DFT results

compound & symmetry & system & theory & remark & result & experimental value \\
\hline
ZrTiSi2 & Cmmm & - & r²SCAN & doubtful: it includes the strain energy of another functional's geometry & formation energy -0.50 eV/atom & - \\
LiNiVF6 & P42nm & - & PBE+U & - & largest spin moment on one atom 1.890 μB & - \\
InAlN2 & P3m1 & ε_biax = +1% in the (0001) plane, all other strains zero & rSCAN & - & calculated band gap 1.35 eV & Al0.5In0.5N (alloy, wurtzite, P63mc): optical gap = 2.56 eV (film, sputtered on sapphire, degenerate n-type 10^20-10^21 cm-3, Burstein-Moss shifted) \\
Pb3SiC2 & P3m1 & - & PET-OMat-S (machine-learned potential) & doubtful: it includes the strain energy of another functional's geometry & formation energy 0.81 eV/atom & - \\
α-Si3N4 & - & (0001) plane strained biaxially by +2% & GFN1-xTB (tight binding) & - & volume 11.7 Å³/atom & unstrained Si3N4 (P31c): volume = 10.49 Å³/atom (diffraction) \\
TaHfC2 & P4/mmm & - & GGA-PBE & - & lowest optical phonon at the zone centre (negative if imaginary) 157.7 cm⁻¹ & - \\
NdRh3C & Pm-3m & (001) plane strained biaxially by +1.5% & r²SCAN & - & energy relative to the unstrained cell 5.382 meV/atom; mean in-plane stress, positive in tension 3.988 GPa & - \\
ZrNiGe2 & Pmn21 & (010) plane strained biaxially by +1% & GGA-PBEsol & - & longest distance from Zr to its first shell of neighbours 3.113 Å; strain normal to the (010) plane -1.037 % & - \\
YGaAl2N4 & P3m1 & -3% uniaxial strain along [0001], other dimensions held & GGA-PBE & - & mean distance to the nearest neighbour 1.934 Å; shortest distance from Y to its first shell of neighbours 2.110 Å; longest distance from Y to its first shell of neighbours 2.305 Å & - \\
Sn2SSe3 & C2/m & (100) plane strained biaxially by -1% & PBEsol+D3 & doubtful & hole mass (harmonic mean over directions) 0.436 m_e & - \\
In2AlGaAs4 & Pm & +1.5% strain along the [100] axis, no transverse cell relaxation & GGA-PBEsol & - & energy relative to the unstrained cell 1.913 meV/atom; uniaxial stress, positive in tension 1.599 GPa & - \\
Cd3Sn2MgS6 & P4mm & - & r²SCAN & - & calculated band gap 0.00 eV & - \\